Calculated properties

According to r²SCAN, BaSrMgH$_{6}$ [P3m1, #156] has an atomic volume of 13.1 Å^3/atom.

At the GGA-PBEsol level, Ti$_{2}$CoVSi$_{2}$ [R3m, #160] shows a magnetic moment of 0.23 μ_B/atom.

According to HSE, LiHfRhGe [F$\bar{4}$3m, #216] has a computed direct gap E$_{g}$,dir of 2.520 eV and a directionally averaged hole effective mass (harmonic mean) of 0.512 m_e.

At the PBEsol+D3 level, CsClF [I4/mmm, #139] shows a B$_{0}$ of 21 GPa.

According to GGA-PBEsol, Li$_{3}$LuBi$_{2}$ [P$\bar{3}$m1, #164] has a density of states within about 0.2 eV of the Fermi energy of 0.098 states/eV per atom.

According to r²SCAN+D3(BJ), C$_{20}$H$_{20}$S$_{2}$ [P$\bar{1}$, #2] (remark: doubtful) has a directionally averaged hole effective mass (harmonic mean) of 3.865 m_e.

According to HSE, lutetium arsenate [I4$_{1}$/a, #88] (using the LuVO$_{4}$ cell parameters) has a computed direct gap E$_{g}$,dir of 5.728 eV.

At the PET-OMat-S (machine-learned potential) level, Hg$_{3}$Be$_{2}$S$_{5}$ [R3m, #160] (-3% uniaxial deformation along [0001]) shows a ΔE vs. the undeformed cell of 6.667 meV atom⁻¹ and a uniaxial stress (+ tensile, − compressive) of -3.162 GPa.

At the r²SCAN level, NiPd$_{5}$In$_{4}$ [C2/m, #12] (using the NiAu$_{5}$In$_{4}$ cell parameters) shows an isotropic shear modulus μ (Hill approximation) of 25.65 GPa, a VRH Young's modulus of 67.98 GPa, a Voigt-Reuss-Hill Poisson ratio ν$_{VRH}$ of 0.325, a polycrystalline P-wave velocity of 3.402 km s⁻¹, a transverse wave speed c$_{T}$ in a polycrystalline solid of 1.732 km s⁻¹ and a θ$_{D}$ from elastic constants of 211.5 K.

According to rVV10, benzene chromium tricarbonyl [P2$_{1}$/m, #11] (pressure: 3 GPa) has an atomic volume of 9.4 Å^3/atom. Experimentally, C9H6CrO3 (P21/m) at ambient pressure has a volume of 11.10 Å³/atom (100 K, diffraction).

At the HSE level, SrAgAsS$_{4}$ [I$\bar{4}$, #82] (using the BaAgAsS$_{4}$ cell parameters) shows a computed E$_{gap}$ of 3.01 eV.

At the GGA-PBEsol level, MgCr5S8 [F-43m] shows a magnetic moment of 1.14 μ_B/atom.

According to HSE, TiTa3 [Fm-3m] has an atomic volume of 17.8 Å^3/atom.

At the LDA level, GeI$_{3}$ [R$\bar{3}$, #148] shows an atomic volume of 37.6 Å^3/atom.

At the MS2 level, SrGaSiH [P3m1, #156] (biaxially strained by +1.2% in the (10$\bar{1}$0) plane) shows a ΔE vs. the undeformed cell of 1.669 meV atom⁻¹ and a mean in-plane stress σ$_{∥}$ (positive = tensile) of 1.329 GPa.

At the TASK level, ordered AlP$_{0.2}$Sb$_{0.8}$ [I$\bar{4}$, #82] (pressure: 4.5 GPa) (remark: doubtful) shows an electron effective mass of 0.31 m_e.